First-principles data

1. Pb2SSe (space group P4/mmm, No. 123), external pressure of 3 GPa: r2SCAN meta-GGA lattice parameter a 4.230 Å, c-axis lattice parameter 5.979 Å, crystal density 8.153 g/cm^3, ⟨dNN⟩ 2.990 Å, shortest center-to-vertex distance in the Se coordination polyhedron 2.990 Å, maximum first-shell bond length around selenium 2.991 Å
2. GaBN2 (space group Pmm2, No. 25), lattice fixed to that of AlBN2: r2SCAN meta-GGA (remark: doubtful) hole effective mass (harmonic mean over directions) 0.726 m_e
3. InGaSSe, 2D sheet, ε_biax = -0.75% in plane: DFT (PBE) (remark: without LO-TO splitting) highest optical phonon frequency at Γ 309 1/cm
4. GaAlN2 (space group P3m1, No. 156), (0001) in-plane biaxial strain of -0.5%: r2SCAN meta-GGA hole effective mass (harmonic mean over directions) 0.648 m_e
5. In3AlGa2P3As3 (space group P31m, No. 157), P31m-ordered, unlike-pair fraction 33%: DFT (PBE) E_rel (reference: P31m ordering, 67% unlike pairs) -0.542 meV atom⁻¹
6. epsilon-elemental iron, under +2.25% shear between [1-100] and [11-20]: r2SCAN meta-GGA density of states within about 0.2 eV of the Fermi energy 1.115 states/eV per atom, average electron speed at the Fermi level 3.973 10⁵ m/s
7. YTaO4 (yttrium orthotantalate) (space group P-4m2, No. 115), external pressure of 4.5 GPa: DFT (PBEsol) hole effective mass (harmonic mean over directions) 1.311 m_e
8. C54 TiGe2 (space group Fddd), +0.75% uniaxial strain along [010]: DFT (PBEsol) maximum first-shell bond length around germanium 2.892 Å, strain averaged over the two transverse directions -0.064 %
9. MgGaAlO4 (space group Imma, No. 74), under biaxial strain of +2% in the (001) plane, other dimensions fixed: DFT-LDA computed minimum vertical band gap 3.178 eV
10. B2 RuHf: revPBE density of states within about 0.2 eV of the Fermi energy 0.230 states/eV per atom, average electron speed at the Fermi level 6.690 10⁵ m/s, Hill shear modulus 97.19 GPa, E_VRH 250.1 GPa, elastic stiffness c11 365.9 GPa, elastic stiffness c12 110.0 GPa
11. Sc2AlInN4 (space group Pmm2, No. 25): DFT (PBEsol) effective mass of electrons 0.54 m_e
12. GeSi7C8 (space group Pm, No. 6), lattice fixed to that of SnSi7C8: DFT (PBE) hole effective mass (harmonic mean over directions) 0.621 m_e
13. Al2PAs (space group Cm, No. 8), (001) in-plane biaxial strain of +1.6%: DFT-LDA computed minimum vertical band gap 1.659 eV
14. half-Heusler TiPtGe (space group F-43m, No. 216), under biaxial strain of +1% in the (111) plane, other dimensions fixed: DFT (PBEsol) softest optical mode frequency at q = 0 (negative if unstable) 189.8 1/cm
15. SrTl (space group Pm-3m, No. 221), (001) in-plane biaxial strain of -1.2%: DFT (PBEsol) mean atomic volume 32.1 Å³ per atom; vs measured: unstrained SrTl (Pm-3m): volume = 32.92 Å³/atom (diffraction)
16. Li2TaNbO6 (space group R3): DFT-LDA lattice parameter a 5.078 Å, c-axis lattice parameter 13.69 Å, crystal density 6.254 g/cm^3, ⟨dNN⟩ 1.921 Å
17. zinc-blende aluminium antimonide, uniaxial strain ∥ [110]: +1.6%, transverse dimensions constant: DFT (PBEsol) computed E_gap 1.04 eV; vs measured: unstrained AlSb (F-43m): band gap = 1.6 eV
18. NaRh3Mn2O8 (space group R3m): r2SCAN meta-GGA maximum spin magnetic moment on a single atom 4.420 μB
19. In3GaN2As2 (space group Pmm2, No. 25): DFT (PBEsol) mean atomic volume 19.9 Å³ per atom
20. LaPd2As2 (space group P4/mmm): DFT (PBE) crystal density 8.257 g/cm^3, ⟨dNN⟩ 2.723 Å, lattice parameter a 4.235 Å, c-axis lattice parameter 5.624 Å, mean distance d_avg of the 16 nearest atoms from the La site 3.399 Å
21. TeSe5 (space group C2, No. 5), (001) in-plane biaxial strain of +2.4%: PBE+D3(BJ) maximum first-shell bond length around tellurium 2.628 Å, out-of-plane strain normal to (001) -1.469 %
22. MnGa4 (space group Im-3m, No. 229): DFT (PBE) formation enthalpy -0.18 eV per atom
23. Ba3ZrTi2O9 (space group Cmmm, No. 65), uniaxial strain ∥ [100]: +1.6%, transverse dimensions constant: PW91 (remark: doubtful: the result may have an error that comes from the set-up or the analysis) effective mass of electrons 0.67 m_e
24. AgAu2Sb2 (space group I4/mmm, No. 139): DFT (PBE) crystal density 10.56 g/cm^3, ⟨dNN⟩ 2.931 Å, lattice parameter a 3.923 Å, c-axis lattice parameter 15.23 Å, mean distance d_avg of the 16 nearest atoms from the Ag site 3.653 Å